First-principles data

Formula	Symmetry	System	Theory	Remark	Result	experimental value
Ni6CoMn	No. 123	-	r²SCAN	-	near-Fermi-level density of states (DOS, window half-width ≈ 0.2 eV) 0.872 states/eV per atom; spin polarization near the Fermi level -63.68 %; maximum local spin moment 3.625 Bohr magnetons	-
ReNbS3Te	No. 156	-	r²SCAN+rVV10	-	near-Fermi-level density of states (DOS, window half-width ≈ 0.2 eV) 0.581 states/eV per atom	-
Ga2PSb	No. 160	lattice fixed to that of Ga2PAs	GGA-PBEsol	doubtful	near-Fermi-level density of states (DOS, window half-width ≈ 0.2 eV) 0.025 states/eV per atom	-
Ta2AsP	No. 187	+2% strain applied along the [11-20] axis	GGA-PBE	-	near-Fermi-level density of states (DOS, window half-width ≈ 0.2 eV) 0.160 states/eV per atom	-
WSnTe4	No. 10	-	LDA	-	near-Fermi-level density of states (DOS, window half-width ≈ 0.2 eV) 0.523 states/eV per atom	-
Ti2GeSi	P4/mmm	at 8 GPa	GGA-PBEsol	-	near-Fermi-level density of states (DOS, window half-width ≈ 0.2 eV) 0.580 states/eV per atom	-
hexagonal close-packed titanium	-	-	LDA	-	near-Fermi-level density of states (DOS, window half-width ≈ 0.2 eV) 1.057 states/eV per atom; Fermi velocity averaged over the Fermi surface 2.771 10⁵ m/s	-
cubic Laves phase Al2Ca	-	-	r²SCAN	-	near-Fermi-level density of states (DOS, window half-width ≈ 0.2 eV) 0.419 states/eV per atom; modulus of rigidity (Hill average) 46.79 GPa; modulus of elasticity (Hill average) 111.6 GPa; C11 122.1 GPa; C12 29.58 GPa; C44 47.14 GPa	Young's modulus = 85.5 GPa (nanoindentation), C11 = 97 GPa
PtIr7	No. 65	-	vdW-DF-C09	-	near-Fermi-level density of states (DOS, window half-width ≈ 0.2 eV) 0.992 states/eV per atom	-
platinum silicide	No. 221	-	SCAN	-	near-Fermi-level density of states (DOS, window half-width ≈ 0.2 eV) 0.295 states/eV per atom; Fermi velocity averaged over the Fermi surface 10.55 10⁵ m/s	-
B1 hafnium nitride	-	-	GGA-PBEsol	-	near-Fermi-level density of states (DOS, window half-width ≈ 0.2 eV) 0.300 states/eV per atom; Fermi velocity averaged over the Fermi surface 11.00 10⁵ m/s; modulus of rigidity (Hill average) 170.3 GPa; modulus of elasticity (Hill average) 428.2 GPa; C11 657.0 GPa; C12 112.1 GPa	shear modulus = 141 GPa (isotropic average), Young's modulus = 420 GPa (ceramic, 298 K, stoichiometric, porosity unknown), C11 = 679 GPa (295 K, neutron scattering), C12 = 119 GPa (rock salt)
SrCoNO2	P4/mmm	-	GGA-PBEsol	-	near-Fermi-level density of states (DOS, window half-width ≈ 0.2 eV) 0.718 states/eV per atom; spin polarization near the Fermi level -37.16 %; maximum local spin moment 0.360 Bohr magnetons	-
Ni2CoFe	No. 65	lattice fixed to that of FeCoPt2	PW91	-	near-Fermi-level density of states (DOS, window half-width ≈ 0.2 eV) 0.993 states/eV per atom; Fermi velocity averaged over the Fermi surface 2.801 10⁵ m/s; spin polarization near the Fermi level -64.93 %; maximum local spin moment 3.003 Bohr magnetons	-
fcc rhodium	-	-	GGA-PBEsol	-	near-Fermi-level density of states (DOS, window half-width ≈ 0.2 eV) 1.258 states/eV per atom; Fermi velocity averaged over the Fermi surface 6.248 10⁵ m/s; temperature of fusion (T_fus) 2197 K	melting point = 2239 K (fcc)
ZrHfN2	No. 123	+2% strain applied along the [100] axis	rev-vdW-DF2	-	near-Fermi-level density of states (DOS, window half-width ≈ 0.2 eV) 0.310 states/eV per atom; Fermi velocity averaged over the Fermi surface 10.05 10⁵ m/s; E_strained − E_unstrained 4.939 meV per atom; uniaxial stress σ (positive in tension) 6.658 GPa	-
SnAgNi2	No. 216	-	r²SCAN	-	near-Fermi-level density of states (DOS, window half-width ≈ 0.2 eV) 0.605 states/eV per atom; Fermi velocity averaged over the Fermi surface 5.911 10⁵ m/s	-
Hg2GaK	No. 216	lattice fixed to that of KIn2Ga	GGA-PBEsol	-	near-Fermi-level density of states (DOS, window half-width ≈ 0.2 eV) 0.435 states/eV per atom; Fermi velocity averaged over the Fermi surface 8.678 10⁵ m/s; C11 26.35 GPa; C12 22.56 GPa; C44 -9.95 GPa	-
MoReS2Te2	No. 156	-	PBE+D3(BJ)	-	near-Fermi-level density of states (DOS, window half-width ≈ 0.2 eV) 0.430 states/eV per atom; modulus of rigidity (Hill average) 40.34 GPa; modulus of elasticity (Hill average) 98.31 GPa; C11 157.0 GPa; C12 30.33 GPa; C13 25.99 GPa	-
bcc iron	No. 229	-	r²SCAN	-	near-Fermi-level density of states (DOS, window half-width ≈ 0.2 eV) 0.737 states/eV per atom; Fermi velocity averaged over the Fermi surface 4.565 10⁵ m/s; spin polarization near the Fermi level -66.38 %; modulus of rigidity (Hill average) 68.89 GPa; modulus of elasticity (Hill average) 182.7 GPa; C11 221.3 GPa	shear modulus = 83 GPa (bcc), Young's modulus = 206 GPa (commercially pure), C11 = 237 GPa (α, bcc, single crystal, 298 K)
ZrW2	Fd-3m	-	vdW-DF	-	near-Fermi-level density of states (DOS, window half-width ≈ 0.2 eV) 0.470 states/eV per atom	-
InAg	No. 187	+1.5% isotropic strain within the (0001) plane	GGA-PBEsol	-	near-Fermi-level density of states (DOS, window half-width ≈ 0.2 eV) 0.296 states/eV per atom; Fermi velocity averaged over the Fermi surface 11.33 10⁵ m/s; average in-plane stress (σxx + σyy)/2 (tensile > 0) 1.529 GPa	-
SbNbTe4	P-6m2	at 4 GPa	LDA	-	near-Fermi-level density of states (DOS, window half-width ≈ 0.2 eV) 0.791 states/eV per atom	-
hcp strontium	-	-	WC	-	near-Fermi-level density of states (DOS, window half-width ≈ 0.2 eV) 0.881 states/eV per atom	-
CSi2	No. 164	+1.5% [11-20] uniaxial strain, lateral dimensions fixed	GGA-PBEsol	-	near-Fermi-level density of states (DOS, window half-width ≈ 0.2 eV) 0.210 states/eV per atom; E_strained − E_unstrained 1.892 meV per atom; uniaxial stress σ (positive in tension) 3.421 GPa	-